According to r2SCANh, R-phase bismuth ferrite has an isotropic shear modulus of 39.0 GPa, a Young's modulus (isotropic average) of 104 GPa, an aggregate Poisson's ratio of 0.338, an elastic modulus C11 of 228 GPa, an elastic modulus C12 of 116 GPa and an elastic modulus C13 of 41.6 GPa. When BiFeO3 (R3c) is measured, the C11 is 215 GPa (by acoustic pump-probe spectroscopy, on a single crystal).
According to vdW-DF3-opt2, cesium silver bismuth bromide double perovskite has an isotropic shear modulus of 10.1 GPa, a Young's modulus (isotropic average) of 26.9 GPa, an aggregate Poisson's ratio of 0.333, an elastic modulus C11 of 47.2 GPa, an elastic modulus C12 of 16.7 GPa and an elastic modulus C13 of 16.7 GPa. Experimentally, it has a Young's modulus of 22.6 GPa, a C11 of 40.2 GPa (single crystal, 293 K, Brillouin light scattering) and a C12 of 19.4 GPa (single crystal, 293 K, Brillouin light scattering).
At the revPBE level, Ti3GeC2 in P6_3/mmc shows an isotropic shear modulus of 124 GPa, a Young's modulus (isotropic average) of 299 GPa, an aggregate Poisson's ratio of 0.204, an elastic modulus C11 of 342 GPa, an elastic modulus C12 of 88.0 GPa and an elastic modulus C13 of 85.2 GPa. In experiments on it, the shear modulus is 142 GPa (300 K, ultrasonic pulse echo), the Young's modulus is 340 GPa (300 K, ultrasonic pulse echo) and the Poisson's ratio is 0.19.
According to vdW-DF2, pyrite-type nickel disulfide has an isotropic shear modulus of 41.0 GPa, a Young's modulus (isotropic average) of 103 GPa, an aggregate Poisson's ratio of 0.252, an elastic modulus C11 of 114 GPa, an elastic modulus C12 of 46.7 GPa and an elastic modulus C13 of 46.7 GPa.
According to DFT-LDA, α-niobium dioxide has an isotropic shear modulus of 82.7 GPa, a Young's modulus (isotropic average) of 222 GPa, an aggregate Poisson's ratio of 0.343, an elastic modulus C11 of 355 GPa, an elastic modulus C12 of 123 GPa and an elastic modulus C13 of 194 GPa. Experimentally, it has a shear modulus of 97.19 GPa (tetragonal, 296 K, Hill average from single-crystal constants, ultrasonic pulse), a Poisson's ratio of 0.318 (tetragonal, 298 K, Hill average from single-crystal constants, ultrasonic pulse), a C11 of 433 GPa (low-temperature phase (distorted rutile), single crystal, low temperature), a C12 of 93 GPa (single crystal, 293 K) and a C13 of 171 GPa (single crystal, 293 K).
According to revPBE+D3, BiPdEr in F-43m has an isotropic shear modulus of 43.6 GPa, a Young's modulus (isotropic average) of 113 GPa, an aggregate Poisson's ratio of 0.296, an elastic modulus C11 of 146 GPa, an elastic modulus C12 of 64.9 GPa and an elastic modulus C13 of 64.9 GPa. In experiments on it, the Young's modulus is 110 GPa (half-Heusler, polycrystal, PEM).
At the AM05 level, rock-salt terbium nitride shows an isotropic shear modulus of 128 GPa, a Young's modulus (isotropic average) of 307 GPa, an aggregate Poisson's ratio of 0.200, an elastic modulus C11 of 358 GPa, an elastic modulus C12 of 76.9 GPa and an elastic modulus C13 of 76.9 GPa.
At the optB86b-vdW level, ruthenium shows an isotropic shear modulus of 205 GPa, a Young's modulus (isotropic average) of 510 GPa, an aggregate Poisson's ratio of 0.244, an elastic modulus C11 of 597 GPa, an elastic modulus C12 of 194 GPa and an elastic modulus C13 of 182 GPa. In the lab, it shows a shear modulus of 173 GPa (hcp, 298 K, annealed), a Young's modulus of 414 GPa (annealed), a Poisson's ratio of 0.25 (hcp, 298 K, annealed), a C11 of 563 GPa (hexagonal, single crystal, 298 K), a C12 of 187.8 GPa (hcp) and a C13 of 168 GPa (hcp, 300 K).
According to HSEsol, NaBH4 in P42/nmc has an isotropic shear modulus of 12.0 GPa, a Young's modulus (isotropic average) of 30.4 GPa and an aggregate Poisson's ratio of 0.273.
According to DFT (PBEsol), jadarite LiNaHSiB3O8 has an isotropic shear modulus of 35.7 GPa, a Young's modulus (isotropic average) of 87.9 GPa, an aggregate Poisson's ratio of 0.231, an elastic modulus C11 of 114 GPa, an elastic modulus C12 of 26.0 GPa and an elastic modulus C13 of 10.9 GPa.
According to DFT-LDA, Ti2CS MAX phase has an isotropic shear modulus of 153 GPa, a Young's modulus (isotropic average) of 369 GPa, an aggregate Poisson's ratio of 0.206, an elastic modulus C11 of 376 GPa, an elastic modulus C12 of 113 GPa and an elastic modulus C13 of 126 GPa. Experimentally, it has a shear modulus of 129 GPa (polycrystal, sound velocity), a Young's modulus of 292 GPa (hexagonal MAX phase, polycrystal, 298 K, sound velocities) and a Poisson's ratio of 0.16 (ultrasonic pulse-echo sound velocities).
At the rev-vdW-DF2 level, B1 strontium telluride shows an isotropic shear modulus of 22.1 GPa, a Young's modulus (isotropic average) of 54.8 GPa, an aggregate Poisson's ratio of 0.239, an elastic modulus C11 of 86.1 GPa, an elastic modulus C12 of 9.4 GPa and an elastic modulus C13 of 9.4 GPa.